Formula & Symmetry & Case & Theory & Result & observed \\
\hline
SnSiO4 & Cmmm & In substituting for Si, 1 in 4 & DFT-PBEsol & lattice parameter a 6.476 angstrom; length of lattice vector b 6.508 angstrom; c 3.027 angstrom; ⟨d$_{NN}$⟩ (dopant site, 6-fold coordination) 2.132 angstrom; volume change per atom 6.824 % & - \\
GeS & - & nanosheet & DFT-r2SCAN & lattice parameter a 3.534 angstrom; length of lattice vector b 4.696 angstrom; thickness between the outermost atoms 2.600 angstrom & - \\
TaNbCN & P3m1 & S substituting for C, 1 in 9 & DFT-PBEsol & lattice parameter a 2.991 angstrom; c 5.755 angstrom; ⟨d$_{NN}$⟩ (dopant site, 6-fold coordination) 2.348 angstrom; volume change per atom 1.929 % & - \\
RuCoSi2 & P4/mmm & - & DFT-PBEsol & lattice parameter a 2.874 angstrom; c 5.520 angstrom; density ρ 7.872 g/cm^3; mean nearest-neighbour distance 2.433 angstrom; shortest interatomic distance d$_{min}$ 2.407 angstrom & - \\
TiO$_{2}$ & Pnma & - & DFT-PBEsol & lattice parameter a 5.904 angstrom; length of lattice vector b 3.719 angstrom; c 9.021 angstrom & - \\
C15 TaV2 & Fd-3m & - & DFT-r2SCAN & lattice parameter a 7.101 angstrom & a = 7.16 Å (diffraction) \\
CuInAl & Amm2 & Hg substituting for In (next to 9 Al, 4 Cu and 2 In), 8.33% Hg & DFT-PBE & lattice parameter a 9.122 angstrom; length of lattice vector b 5.110 angstrom; c 9.056 angstrom; ⟨d$_{NN}$⟩ (dopant site, 15-fold coordination) 3.080 angstrom; volume change per atom 0.075 % & - \\
AuCu3-type LaTl$_{3}$ & - & $\mathrm{Cd_{Tl}}$, 1 of 24 replaced & DFT-PBEsol & lattice parameter a 4.785 angstrom; ⟨d$_{NN}$⟩ (dopant site, 12-fold coordination) 3.355 angstrom; volume change per atom -0.340 % & - \\
double perovskite Ba$_{2}$YNbO$_{6}$ & - & - & DFT-r2SCAN & lattice parameter a 8.459 angstrom; density ρ 6.063 g/cm^3; mean nearest-neighbour distance 2.219 angstrom; shortest interatomic distance d$_{min}$ 1.995 angstrom & a = 8.434 Å (295 K, powder XRD), density = 6.11 g/cm³ \\
CaS & I4/mmm & under -1.5% of biaxial strain in the (001) plane & DFT-PBE & lattice parameter a 3.975 angstrom; c 5.754 angstrom & - \\
ordered In$_{0.25}$Ga$_{0.25}$Al$_{0.5}$P & P3m1 & - & DFT-PBEsol & lattice parameter a 3.921 angstrom; c 12.94 angstrom; density ρ 3.493 g/cm^3; mean nearest-neighbour distance 2.384 angstrom; shortest interatomic distance d$_{min}$ 2.359 angstrom & - \\
NaLiNb2O6 & R3 & - & DFT-PBEsol & lattice parameter a 5.273 angstrom; c 14.82 angstrom; density ρ 4.352 g/cm^3; mean nearest-neighbour distance 1.962 angstrom; mean nearest-neighbour (NN) distance of niobium for a coordination number of 3 1.890 angstrom & - \\
ZrSnS$_{2}$Se$_{2}$ & P2/m & $\mathrm{Cl_{Se}}$, +3% biaxial strain in the (100) plane (indexed on the ordered cell), 12.5% Cl doping & PBE+D3(BJ) & lattice parameter a 5.869 angstrom; length of lattice vector b 3.808 angstrom; c 6.676 angstrom; ⟨d$_{NN}$⟩ (dopant site, 3-fold coordination) 2.819 angstrom; volume change per atom 2.000 % & - \\
Pt2NiCu9 & P4/mmm & Mn substituting for Cu (site 1 of 4), 11.1% Mn & DFT (LDA) & lattice parameter a 3.614 angstrom; c 10.68 angstrom; ⟨d$_{NN}$⟩ (dopant site, 12-fold coordination) 2.537 angstrom; volume change per atom 1.063 % & - \\
Y$_{2}$Sc$_{2}$InN$_{5}$ & C2/m & $\mathrm{O_{N}}$ (next to 2 In, 1 Sc and 3 Y), 1 of 15 replaced & DFT-PBE & lattice parameter a 10.96 angstrom; length of lattice vector b 3.337 angstrom; c 8.197 angstrom; ⟨d$_{NN}$⟩ (dopant site, 6-fold coordination) 2.426 angstrom; volume change per atom -0.227 % & - \\
ScB3N4 & Imm2 & Si substituting for B (site 4 of 4), 16.7% Si & PBE+D3(BJ) & lattice parameter a 2.694 angstrom; length of lattice vector b 24.78 angstrom; c 4.491 angstrom; ⟨d$_{NN}$⟩ (dopant site, 3-fold coordination) 1.692 angstrom; volume change per atom 0.013 % & - \\